MgPb2S2Se in Imm2, (100) biaxial strain, ε∥ = +1.5%, ε⊥ = 0; optB86b-vdW; theoretical band gap: 0.75 eV
LaCoCu12 intermetallic in Fm-3c; PBE; net moment: 0.00 μB per atom
Al2PSb in R3m; LDA; lowest optical phonon at the zone centre (negative if imaginary): 74.66 cm⁻¹
Ti2CuAl intermetallic in Pmmm; r2SCAN; density of states within about 0.2 eV of the Fermi level: 0.897 states/eV per atom
YPbPS in P4/mmm, +1.2% biaxial strain in the (001) plane; rVV10; density of states within about 0.2 eV of the Fermi level: 0.067 states/eV per atom
Ag6GaBi intermetallic in Pmm2, (001) in-plane biaxial strain of -2.25%; PBEsol (remark: doubtful); energy relative to the unstrained cell: 7.110 meV/atom
Ba2PSbS6 in Fm-3m; MACE-MPA-0 (machine-learned potential); volume: 24.2 Å³ per atom
barium tin sulfide BaSnS3 in P3m1; PBEsol (remark: doubtful); density of states within about 0.2 eV of the Fermi level: 0.269 states/eV per atom
WMoTe4, sheet, -0.75% uniaxial strain in its plane, at right angles to a shortest lattice vector; HSE06@PBE; ionization potential: 4.86 eV
cobalt ruthenium silicide CoRu3Si4 in Pm, under uniaxial strain of +1.5% in the [100] direction; PBE; net moment: 0.06 μB per atom
Cd4AsPCl2 in Pm, 62% unlike-species pairs, Pm ordering; PET-OMat-S+D3(BJ) (machine-learned potential); energy relative to the Pm order with 46% unlike pairs: -97.44 meV/atom
vanadium molybdenum phosphide VMoP2 in P3m1; PET-OMat-S (machine-learned potential); shear modulus (Hill average): 130.1 GPa; Young's modulus (Hill average): 316.1 GPa; elastic constant C11: 282.4 GPa; elastic constant C12: 87.70 GPa; elastic constant C13: 141.2 GPa; elastic constant C33: 408.8 GPa
zinc telluride ZnTe, (001) in-plane biaxial strain of +1.6%; PBEsol (remark: without LO-TO splitting); top optical phonon: 177 cm⁻¹ [measured: unstrained ZnTe (zinc blende, F-43m): highest zone-centre phonon = 177 cm⁻¹ (single crystal, 300 K, off-resonance Raman)]
gallium aluminum antimonide Ga3Al2Sb5 in R3m, +3% axial strain along [1-100] at fixed cross-section; PBEsol; theoretical band gap: 0.00 eV [measured: Al0.4Ga0.6Sb (alloy, F-43m): band gap = 1.16 eV (300 K, cast ingot, p-type 8.6e17 to 2.8e18 cm-3, optical)]
lanthanum lutetium yttrium oxide LaLuY2O6 in Pm, under uniaxial strain of -3% in the [010] direction; HSE06; theoretical band gap: 5.33 eV
alpha-BeBr2, -3.6% axial strain along [001] at fixed cross-section; PBE+D3(BJ); energy relative to the unstrained cell: 5.704 meV/atom; uniaxial stress, positive in tension: -1.830 GPa